When the (001) surface of W2MoSi6 (space group C2/m) (17.9 Å film) is calculated with PBE, the surface energy γ is 2.72 J/m2.

When neutral V$_\text{S}$ in trigonal Mo$_{2}$SSe$_{3}$ (space group P3m1, no. 156) (under -1% of biaxial strain in the (0001) plane, 24-atom cell, from the pure elements) is calculated with PBE+D3(BJ), the formation energy E$_{f}$ is 3.51 eV.

When neutral V$_\text{Te}$ (site 2 of 6) in a sheet of ScBiSb$_{2}$Te$_{6}$ (20-atom cell) is calculated with r²SCAN+rVV10 (remark: doubtful), the E$_{vac}$ − E$_{VBM}$ is 5.08 eV.

When a (0001) slab of alpha-Ga$_{2}$O$_{3}$ (space group R$\bar{3}$c, no. 167) (6.7 Å film) is calculated with r2SCAN, the EA is 3.58 eV. In experiments on Ga2O3 (β), the electron affinity is 4 eV (bulk).

When monoclinic Bi$_{3}$Sb (space group Cm, no. 8) is calculated with PET-OMAD-S (machine-learned potential), the lowest optical-branch frequency at the BZ center (negative for an imaginary mode) is 53.33 cm-1.

We ran LDA on trigonal ZrTiS$_{2}$Se$_{2}$ (space group P$\bar{3}$m1, no. 164) (remark: doubtful) and found that its DOS near E$_{F}$ (about ±0.4 eV) is 0.298 states/eV per atom.

When a (101) slab of tetragonal Bi$_{2}$O$_{2}$Se (space group I4/mmm, no. 139) (3.7 Å film) is calculated with SevenNet-l3i5 (machine-learned potential), the surface energy γ is 0.32 J/m2.

We ran PBE on orthorhombic Mo$_{3}$Co$_{2}$Si$_{3}$ (space group Cmcm, no. 63) and found that its DOS near E$_{F}$ (about ±0.4 eV) is 0.805 states/eV per atom.

We ran PBEsol on Hf4Ni4PbSi3 (space group P-43m) and found that its electron band mass is 0.56 m_e.

We ran PBE on neutral V$_\text{Bi}$ (next to 3 Ga and 1 In) in trigonal InGa$_{2}$Bi$_{3}$ (space group P3m1, no. 156) (24-atom cell) and found that its DOS near E$_{F}$ (about ±0.4 eV) is 0.356 states/eV per atom.

When Si$_\text{B}$ in trigonal AlBN$_{2}$ (space group P3m1, no. 156) (under -1% of biaxial strain in the (0001) plane, 1 in 9) is calculated with PBEsol, the a-axis lattice constant is 2.823 Å, the lattice parameter c is 4.740 Å, the ⟨d$_{NN}$⟩ (dopant site, 4-fold coordination) is 1.826 Å and the ΔV/V (per-atom volumes) is 1.240 %.

We ran PW91 on a sheet of WTe2 (space group Pmn21) (1 layer) and found that its work function Φ is 4.39 eV. Experimentally, WTe2 (Pmn21) has a work function of 4.9 eV ((001) face, laser ARPES).